Calculated properties

PET-MAD-S 1.6+D3(BJ) (machine-learned potential) predicts that Al₇N₂P₃As₂ (Cm) (at 6 GPa) has a mean atomic volume of 16.4 Å³/atom.
rigid-ion Morse (force field) gives ordered Mg₀.₇₅Zn₀.₂₅O (R3̄m) (-3% biaxial strain in the (0001) plane) a mean atomic volume of 9.0 Å³/atom.
PBE predicts that NbAg (Cmmm) has a mean atomic volume of 17.8 Å³/atom.
SevenNet-l3i5+D3(BJ) (machine-learned potential) predicts that ordered AlTe₀.₂₅Se₀.₅S₀.₂₅ (P3m1) (+1.6% uniaxial strain along [1-100]) has a mean atomic volume of 26.1 Å³/atom.
LDA gives VGeSi (F222) a mean atomic volume of 13.1 Å³/atom.
MACE-MPA-0+D3(BJ) (machine-learned potential) predicts that Sn₃S₂Se₄ (C2/m) has a mean atomic volume of 24.4 Å³/atom.
revTPSS predicts that ZrCo₂ (Fd3̄m) has a mean atomic volume of 13.2 Å³/atom. When it is measured, the volume is 13.89 Å³/atom (diffraction).
PBEsol gives WN (P6̄2m) a mean atomic volume of 10.8 Å³/atom. In the lab, WN (P-6m2) shows a volume of 10.23 Å³/atom (diffraction).